Computed values

Within MACE-MPA-0 (machine-learned potential), Ba4Si3O10 (I4/mmm) is found to have a formation energy of -2.65 eV per atom.
Within rVV10, YHBr₂ (P6₃/mmc, #194) ((0001) biaxial strain, ε = +1.2%) is found to have an energy relative to the unstrained cell of 2.264 meV/atom and a mean in-plane stress, positive in tension of 1.324 GPa.
Within r2SCAN+D3(BJ)-ATM, Be2Zn3S4Se (I-4m2) (+1.2% shear strain between [100] and [001]) is found to have a calculated smallest direct gap of 3.337 eV.
antiperovskite La₃InO was studied in LDA, where its density of states within about 0.2 eV of the Fermi level equals 0.544 states/eV per atom.
Cd₂HgSeTe₂ (Cm, #8) (+2.25% shear deformation between [001] and [010]) was studied in PBEsol (remark: without LO-TO splitting), where its highest zone-center phonon equals 175 cm⁻¹.
Within r2SCAN, Ti2TaNbCu8 (C2/m) (+2% biaxial strain in the (010) plane, other dimensions held) is found to have a lowest optical phonon at the zone centre (negative if imaginary) of 79.40 cm⁻¹.
Within SG4, Au₂HgSnSeTe₃ (Cm, #8) is found to have a density of states within about 0.2 eV of the Fermi level of 0.117 states/eV per atom.
Within PBEsol, Y₂CoSn₃ (Cm, #8) is found to have a longitudinal speed of sound in a polycrystal of 4.213 km/s, a transverse speed of sound in a polycrystal of 2.217 km/s and an elastic Debye temperature of 261.6 K.
AgCuSi (P6̄m2, #187) was studied in r2SCAN, where its formation energy equals 0.24 eV per atom.
Experiment gives ZnO (P63mc) a volume of 11.90 Å³/atom (298 K, diffraction). Within MS1, ZnO (I4/m, #87) is found to have a volume of 14.3 Å³ per atom.
Ag₅Pt (Pmmm, #47) was studied in PBEsol, where its volume equals 16.3 Å³ per atom.
Within MGGAC, Ga₂Te₅ (C2/m, #12) is found to have a hole mass (harmonic mean over directions) of 0.334 m_e.
Within HISS, Pt₃In (P6₃/mmc, #194) is found to have a density of states within about 0.2 eV of the Fermi level of 0.664 states/eV per atom.
CuHg₂GaSe₃S (P1, #1) was studied in HSE06, where its calculated band gap equals 0.60 eV.
Li₁₂BiSb₃ (Pm3̄m, #221) was studied in LDA, where its volume equals 16.7 Å³ per atom.
Within LDA, MoGeO₂ (R3̄m, #166) (remark: doubtful: it includes the strain energy of another functional's geometry) is found to have a formation energy of -1.61 eV per atom.